DFT results

Crystal, Space group, System, Theory, Remark, Result, experiment
TaMo2N3, P63/mmc, -, PET-MAD-S 1.6 (machine-learned potential), -, V/N 10.3 Å^3/atom, -
SrPbTi2O6, Pmm2, -, PBEsol, -, G_Hill 71.72 GPa; E_VRH 180.0 GPa; νH 0.255; longitudinal sound speed in the polycrystalline material 5.718 km/s; polycrystalline transverse sound velocity 3.280 km/s, -
MgCdCo2O4, "Pm, No. 6", -, PBE, not the ground state, avg. NN distance at the Co site (4 neighbors) 1.989 angstrom, -
ZrWMo2N4, "P2/m, No. 10", -, AM05, -, calculated bandgap energy 0.00 eV, -
Al3PAs2, I-4m2, -, r²SCAN+rVV10, -, calculated smallest direct gap 2.129 eV, -
Al2S2Se, "P-3m1, No. 164", -, PBE+D3(BJ), -, V/N 22.0 Å^3/atom, -
CoCrCl6, -, "sheet, +4% uniaxial strain along a shortest lattice vector, other dimensions held", MACE-MPA-0 (machine-learned potential), -, E_strained − E_unstrained 3.305 meV atom⁻¹; uniaxial stress (tension positive) 0.724 N/m, -
LiC, Immm, "-2.25% biaxial strain in the (100) plane, other dimensions held", PBE, -, calculated smallest direct gap 3.608 eV, -
SiC (silicon carbide), "P6_3/mmc, No. 194", -, WC, -, density of electronic states g(E) within roughly 0.2 eV on either side of the Fermi level 0.101 states/eV per atom, -
WHf3Se2Te6, "P3m1, No. 156", -, revPBE, -, density of electronic states g(E) within roughly 0.4 eV on either side of the Fermi level 0.399 states/eV per atom, -
Hf2ZrCN2, "I4/mmm, No. 139", -0.8% biaxial strain in the (001) plane, PET-MAD-S 1.6 (machine-learned potential), -, E_strained − E_unstrained 2.704 meV atom⁻¹; avg. in-plane stress (+ = tension) -4.570 GPa, -
B2 PdLi, -, -, PBEsol, -, lattice parameter along the a axis 2.955 angstrom; mass density 7.293 g/cm^3; average nearest-neighbour interatomic distance 2.559 angstrom, a = 2.977 Å (diffraction)
ReSSe, "P-6m2, No. 187", -, PBE+D3(BJ), -, E_f -0.23 eV per atom, -
Cu2ZnSiO4, "P-3m1, No. 164", -, PBE, -, V/N 11.2 Å^3/atom, -
ScLaSi2O7, C2, -, MACE-MPA-0 (machine-learned potential), without LO-TO splitting, ω_max(Γ) 940 cm^-1, -
Au3In3N2Sb2, "P4mm, No. 99", at 1 GPa, RPBE, -, density of electronic states g(E) within roughly 0.2 eV on either side of the Fermi level 0.463 states/eV per atom, -
Ni6GeSi, "P4/mmm, No. 123", -2% uniaxial strain along [001], PBE, -, lattice parameter along the a axis 3.569 angstrom; unit-cell edge length c 6.945 angstrom; mass density 8.503 g/cm^3; average nearest-neighbour interatomic distance 2.472 angstrom; shortest Si–neighbor distance in the first coordination shell 2.455 angstrom; maximum distance from Si to its first-shell neighbors 2.523 angstrom, -
Ga4Se3S, "P3m1, No. 156", -, LDA, doubtful: it includes the strain energy of another functional's geometry, E_f -0.61 eV per atom, -
CoPtAl2, Fm-3m, -, optB88-vdW, -, lowest zone-center optical phonon frequency (negative if imaginary) 156.3 cm^-1, -
Ba2F3Cl, "R3m, No. 160", -, PBEsol, -, E_f -3.54 eV per atom, -
NiPtCd2Al8, P2/m, "+1.5% biaxial strain in the (001) plane, other dimensions held", MACE-MPA-0 (machine-learned potential), -, E_strained − E_unstrained 4.572 meV atom⁻¹; avg. in-plane stress (+ = tension) 2.559 GPa, -
Al3In2N3Sb2, Cm, -, PET-OMAD-S (machine-learned potential), -, G_Hill 34.14 GPa; E_VRH 90.98 GPa; νH 0.332; longitudinal sound speed in the polycrystalline material 5.021 km/s; polycrystalline transverse sound velocity 2.517 km/s; Debye temperature (elastic) 318.6 K, -
Pb2BiTaO6, "Amm2, No. 38", -, PBEsol, -, electron effective mass 0.52 m0, -
Ni4AgZn5, "P4/mmm, No. 123", +1.5% uniaxial strain along [110], PET-OMat-S (machine-learned potential), -, E_strained − E_unstrained 0.848 meV atom⁻¹; uniaxial stress (tension positive) 1.345 GPa, -